Computed values

compound & symmetry & case & method & remark & result & lab value \\
\hline
Tl$_3$AsSe$_2$S & Cm, no. 8 & at 4 GPa & PBEsol & - & unit-cell edge length a 7.006 Å; unit-cell edge length b 9.245 Å; c-axis length 5.871 Å; theoretical density 8.604 g/cm3; mean NN distance 2.616 Å; minimum first-shell distance around Se 2.414 Å & - \\
rutile-type IrO$_2$ & - & biaxially strained by +1% in the (110) plane & PBE & - & unit-cell edge length a 4.540 Å; c-axis length 3.212 Å; theoretical density 11.25 g/cm3; mean NN distance 1.984 Å; minimum first-shell distance around O 1.970 Å; longest O–X distance (X = first-shell neighbor) 2.027 Å & unstrained IrO2 (P42/mnm): density = 11.7 g/cm³; unstrained IrO2 (rutile, P42/mnm): a = 4.49, c = 3.14 Å \\
ordered Ge$_{0.75}$Si$_{0.25}$ & P6$_3$mc, no. 186 & biaxially strained by -0.8% in the (0001) plane & PBEsol & - & unit-cell edge length a 3.935 Å; c-axis length 13.04 Å; theoretical density 4.674 g/cm3; mean NN distance 2.407 Å; minimum first-shell distance around Si 2.397 Å; longest Si–X distance (X = first-shell neighbor) 2.406 Å & - \\
ordered MoS$_{1.75}$Se$_{0.25}$ & P3m1, no. 156 & biaxially strained by -1% in the (0001) plane & PBE+D3(BJ) & - & unit-cell edge length a 3.132 Å; c-axis length 24.38 Å; theoretical density 5.512 g/cm3; mean NN distance 2.404 Å; minimum first-shell distance around Mo 2.388 Å; longest Mo–X distance (X = first-shell neighbor) 2.509 Å & - \\
YScTaNbO$_8$ & P2, no. 3 & -2.4% [001] uniaxial strain & r2SCAN & - & unit-cell edge length a 5.035 Å; unit-cell edge length b 5.686 Å; c-axis length 5.058 Å; theoretical density 6.151 g/cm3; mean NN distance 1.954 Å; minimum first-shell distance around O 1.869 Å & - \\
ordered In$_{0.5}$Ga$_{0.5}$Se & R3m, no. 160 & - & PBE+D3(BJ) & - & unit-cell edge length a 3.897 Å; c-axis length 24.46 Å; theoretical density 5.304 g/cm3; mean NN distance 2.572 Å & - \\
WC (tungsten carbide) & P6$_3$mc, no. 186 & biaxially strained by +3.6% in the (0001) plane & LDA & - & unit-cell edge length a 3.652 Å; c-axis length 8.369 Å; theoretical density 13.46 g/cm3; mean NN distance 2.059 Å; minimum first-shell distance around C 2.037 Å; longest C–X distance (X = first-shell neighbor) 2.111 Å & unstrained WC (P-6m2): density = 15.6 g/cm³ (ceramic, hot-pressed) \\
In4AlN5 & C2/m & -2% biaxial strain in the (001) plane & PBEsol & - & unit-cell edge length a 10.46 Å; unit-cell edge length b 3.141 Å; c-axis length 7.930 Å; theoretical density 8.050 g/cm3; mean NN distance 2.188 Å; minimum first-shell distance around Al 2.112 Å & - \\
RbBe$_2$BO$_3$F$_2$ & R32, no. 155 & biaxially strained by -3.6% in the (0001) plane & PBEsol & - & unit-cell edge length a 4.288 Å; c-axis length 20.71 Å; theoretical density 3.026 g/cm3; mean NN distance 1.598 Å; minimum first-shell distance around F 1.542 Å; longest F–X distance (X = first-shell neighbor) 1.542 Å & unstrained RbBe2BO3F2 (R32): a = 4.434, c = 19.758 Å (single crystal, X-ray diffraction) \\
orthorhombic SrH$_2$ & - & biaxially strained by -1.2% in the (001) plane & PBE & - & unit-cell edge length a 6.288 Å; unit-cell edge length b 3.813 Å; c-axis length 7.357 Å; theoretical density 3.375 g/cm3; mean NN distance 2.473 Å; minimum first-shell distance around H 2.416 Å & SrH2 (Pnma): a = 6.382, b = 3.874, c = 7.322 Å (powder X-ray diffraction, on the paper's own axes); unstrained SrH2 (distorted PbCl2 type, Pnma): density = 3.27 g/cm³ \\
Ba$_2$ZrPbO$_6$ (barium zirconium lead oxide) & P4/mmm, no. 123 & - & PBE & - & unit-cell edge length a 4.294 Å; c-axis length 8.550 Å; theoretical density 7.047 g/cm3; mean NN distance 2.301 Å; minimum first-shell distance around Zr 2.081 Å; longest Zr–X distance (X = first-shell neighbor) 2.147 Å & - \\
Ta$_3$W$_2$Cr$_3$N$_4$ (tantalum tungsten chromium nitride) & P4mm, no. 99 & - & PBE & - & unit-cell edge length a 3.026 Å; c-axis length 15.00 Å; theoretical density 13.58 g/cm3; mean NN distance 2.110 Å; minimum first-shell distance around N 1.999 Å; longest N–X distance (X = first-shell neighbor) 2.310 Å & - \\
ordered Sn$_{0.625}$Ge$_{0.375}$O & Cm, no. 8 & at 0.5 GPa & rev-vdW-DF2 & doubtful: the cell's symmetry or starting geometry may have kept it from a lower structure & unit-cell edge length a 4.893 Å; unit-cell edge length b 4.638 Å; c-axis length 23.10 Å; theoretical density 5.953 g/cm3; mean NN distance 2.038 Å; minimum first-shell distance around O 1.943 Å & - \\
ScTaInC (scandium tantalum indium carbide) & P6$_3$mc, no. 186 & - & PBEsol & - & unit-cell edge length a 3.206 Å; c-axis length 14.61 Å; theoretical density 9.007 g/cm3; mean NN distance 2.403 Å; minimum first-shell distance around C 2.163 Å; longest C–X distance (X = first-shell neighbor) 2.251 Å & - \\
Zr$_2$TiMoN$_4$ (zirconium titanium molybdenum nitride) & I$\bar{4}$m2, no. 119 & biaxially strained by -2% in the (001) plane & r2SCAN & - & unit-cell edge length a 4.372 Å; c-axis length 8.895 Å; theoretical density 7.469 g/cm3; mean NN distance 2.172 Å; minimum first-shell distance around Mo 2.187 Å; longest Mo–X distance (X = first-shell neighbor) 2.235 Å & - \\
CdZn4S5 & R3m & +2.4% biaxial strain in the (0001) plane & PBEsol & - & unit-cell edge length a 3.935 Å; c-axis length 46.80 Å; theoretical density 4.241 g/cm3; mean NN distance 2.345 Å; minimum first-shell distance around Cd 2.482 Å; longest Cd–X distance (X = first-shell neighbor) 2.519 Å & - \\